DFT results

HSE06 gives Fe(IO3)3 [P63, No. 173] a calculated min. direct gap of 3.81 eV and a calculated fundamental gap including spin–orbit effects of 3.73 eV. Experimentally, it has a band gap of 2.1 eV (powder, optical absorption). r2SCAN gives Pd4AgAu [Cmmm, No. 65] an E_form of -0.06 eV/atom. r2SCAN predicts that SmCoGa2 [Cmmm, No. 65] has a DOS at EF of 0.53 per eV per atom. r2SCAN predicts that BaIr2P2 [P3221] has an energy offset between the first and second valence bands of 0.27 eV. r2SCAN+rVV10 gives Cs4RbK3H8 [R-3m, No. 166] a Cs 5p PDOS per atom integrated over occupied states of 6.0, an occupied Cs 5p band centre relative to the VBM of -8.42 eV, a Rb 4p PDOS per atom integrated over occupied states of 6.0, an occupied Rb 4p band centre relative to the VBM of -10.47 eV, a K 3p PDOS per atom integrated over occupied states of 6.0 and an occupied K 3p band centre relative to the VBM of -13.27 eV. r2SCAN gives Cu6VWSe8 [F-43m, No. 216] a magnetization of 0.033 T. r2SCAN+rVV10 predicts that Ce4FeBi2 [I4/mmm, No. 139] has a L* value of 73, a redness (a*) of -2, a CIELAB b* of -2 and a CIELAB chroma C* of 3. r2SCAN+rVV10 predicts that (H3O)Al(H5O2)F5·2H2O [Pc, No. 7] has an elastic stiffness C46 of -4.2 GPa. r2SCAN gives VPd2 [Immm, No. 71] an imaginary part of the interband dielectric function at 0.5 eV of 60, an imaginary part of the interband dielectric function at 0.75 eV of 55, an imaginary part of the interband dielectric function at 1 eV of 49, an imaginary part of the interband dielectric function at 1.25 eV of 40, an imaginary part of the interband dielectric function at 1.5 eV of 34 and an imaginary part of the interband dielectric function at 2 eV of 33. r2SCAN+rVV10 gives CsNdCdTe3 [Cmcm, No. 63] a bulk modulus divided by modulus of rigidity of 1.58, a longitudinal wave velocity of 2.61 km s⁻¹, a transverse elastic wave velocity vt of 1.53 km s⁻¹, a Debye-averaged speed of sound of 1.69 km s⁻¹, a Debye temperature of 150 K and an amorphous limit of the lattice thermal conductivity of 0.28 W m-1 K-1. r2SCAN+rVV10 gives Sb2AsS2 [C2/m, No. 12] an effective hole mass for density of states calculations of 0.41 m_e, a valence-band effective DOS at room temperature of 6.5e+18 cm⁻³ and an energy offset between the first and second valence bands of 0.54 eV. r2SCAN+U gives BaSr3Cu2Co2O12 [Cmm2, No. 35] a calculated band-gap energy of 0.00 eV. r2SCAN+U+rVV10 predicts that Na2Mn3I2Cl6 [R-3m, No. 166] has an electron band mass of 2.30 m_e. r2SCAN+rVV10 gives C16H20Mo6N6O22Zn [P-1, No. 2] a Vzz at the Zn nucleus of -1.53 ×10²¹ V/m², a η of the EFG at Zn of 0.95, a magnitude of CQ(Zn) of 4.52 MHz and a highest-frequency Zn NQR line of 1.21 MHz. r2SCAN predicts that TaNb4Al [C2/m, No. 12] has an imaginary part of the interband dielectric function at 3 eV of 16 and an imaginary part of the interband dielectric function at 5 eV of 13. r2SCAN+rVV10 predicts that Rb3YNp2S6 [C2/m, No. 12] has a calculated band-gap energy of 0.64 eV.